Computed values

When In on the Ta site (In_Ta) in ordered Ta₀.₅Nb₀.₅S₀.₅Se₁.₅ (space group P3m1) (on 1 of 4 sublattice sites) is calculated with PET-OMat-S (machine-learned potential) (remark: doubtful: it includes the strain energy of another functional's geometry), the energy of substitution is 2.75 eV.
When a (11-20)-oriented COTl₂ surface (space group P3m1) (d_slab = 3.8 Å) is calculated with GGA-PBE, the IP is 5.16 eV.
When a (11-20)-oriented AsGaILi surface (space group R3m) (d_slab = 6.2 Å) is calculated with MACE-MPA-0 (machine-learned potential), the γ_surf is 0.33 J/m2.
We ran GGA-PBE on a (10-10) thin film of titanium (thickness of about 13 Å, with substitution of the outermost Ti by Ag) and found that its WF is 4.32 eV.
We ran GGA-PBEsol on a neutral Ni-site vacancy (V_Ni) in Al₇Ni (space group P-1) (32-atom host supercell, Al-rich regime) and found that its defect formation enthalpy ΔHf is 0.70 eV.
When a neutral N-site vacancy (V_N) (next to 4 Mo and 2 W) in ordered W₀.₅Mo₀.₅N (space group Pmm2) (32 atoms per supercell, pure elements as reference) is calculated with r²SCAN (remark: doubtful: it includes the strain energy of another functional's geometry), the defect formation enthalpy ΔHf is 0.02 eV.
In experiments on BiSI (Pnma), the electron affinity is 4.3 eV (film, nanostructure, UPS ionisation energy minus optical gap). When a (010) slab of demicheleite-(I) (bismuth thioiodide) (d_slab = 4.2 Å) is calculated with r²SCAN, the EA is 4.03 eV.
We ran PET-OMat-S (machine-learned potential) on a neutral Fe-site vacancy (V_Fe) in copper iron diselenide (space group P-42m) (32 atoms per supercell, pure elements as reference) and found that its defect formation enthalpy ΔHf is 0.56 eV.
Experiment gives ZrN (Fm-3m) a bulk modulus of 216 GPa (single crystal, from measured single-crystal elastic constants). We ran GGA-PBEsol on ZrN (space group P63/mmc) and found that its bulk modulus is 265 GPa.
When a (110)-oriented Si₄TaTi surface (space group F222) (d_slab = 6.2 Å) is calculated with GGA-PBEsol, the γ_surf is 2.75 J/m2.
We ran r²SCAN on LuGaO3 (space group R3c) and found that its enthalpy of formation is -2.92 eV per atom.
We ran r²SCAN on a neutral Si-on-C antisite defect (Si_C) in C₃Si₅ (space group P-43m) (32-atom host supercell, Si-rich regime) and found that its defect formation enthalpy ΔHf is 1.27 eV.
We ran GGA-PBEsol on ordered Mg₀.₂₅Hg₀.₇₅S (space group P3m1) and found that its second-order elastic constant C44 is 13.46 GPa, its ω_max(Γ) of the simulation cell is 339.3 cm-1, its νH is 0.377, its polycrystalline P-wave velocity is 3.555 km s⁻¹, its transverse sound velocity vt of the polycrystalline aggregate is 1.582 km s⁻¹ and its θD from elastic constants is 182.6 K.
We ran HSE on a (10-10) film of TaN (about 8 Å thick) (remark: doubtful: this k-mesh is coarse for a metal) and found that its WF is 3.92 eV.
When a neutral C interstitial defect (Cᵢ) in CdPt₃ (space group Pm-3m) (32-atom host supercell, Pt-rich regime) is calculated with AM05 (remark: doubtful: it includes the strain energy of another functional's geometry), the defect formation enthalpy ΔHf is 0.36 eV.
We ran GGA-PBEsol on CNb₂S MAX phase and found that its average DOS within approximately ±0.4 eV of the Fermi level is 0.438 states/eV per atom.